Calculated properties

crystal  space group  case  method  average volume per atom [Å³ per atom]  measured
ordered Ta₀.₅Nb₀.₅Co₃Al₂  I4/mmm  -  r2SCAN meta-GGA  12.1  -
10H-ZnS  -  biaxially strained by +1.5% in the (112̄0) plane  GGA-PBEsol  19.6  unstrained ZnS (10-layer polytype, P63mc): volume = 19.76 Å³/atom (diffraction)
CaPbTe₂  P4/mmm  -  GGA-PBEsol  32.5  -
BaPdF6  Fm-3m  -  r2SCAN meta-GGA  22.3  -
Mg₄NiRh  Cmmm  biaxially strained by -3% in the (010) plane  HISS  16.1  -
LiRu  P6̄m2  -  r2SCAN meta-GGA  13.4  -
Tl2BaCd2O4  C2/m  -  MACE-MPA-0+D3(BJ) (machine-learned potential)  20.3  -
ordered HgS₀.₂₅Se₀.₂₅Te₀.₅  I4̄2m  +2.4% uniaxial deformation along [110]  PBEsol0+SOC  30.0  -
K2PdS2  Cmc21  -  r2SCAN meta-GGA  24.9  -
SrAgIrGe₂  I4̄m2  -  WC  19.8  -
Ir2In2B  C2/m  -  r2SCAN meta-GGA  15.9  -
Si  Ia-3  -  GFN1-xTB (tight binding)  20.2  volume = 18.26 Å³/atom (diffraction)
Ta2NbWMo2  Cmmm  -  GGA-PBEsol  16.4  -
SrC₂  C2/m  -  PET-OMAD-S (machine-learned potential)  18.7  SrC2 (I4/mmm): volume = 19.09 Å³/atom (diffraction)
Au2SnSb  R-3m  -0.75% biaxial strain in the (11-20) plane  HSE12s  23.0  -
WGe  P4/nmm  -  r2SCAN meta-GGA  15.2  -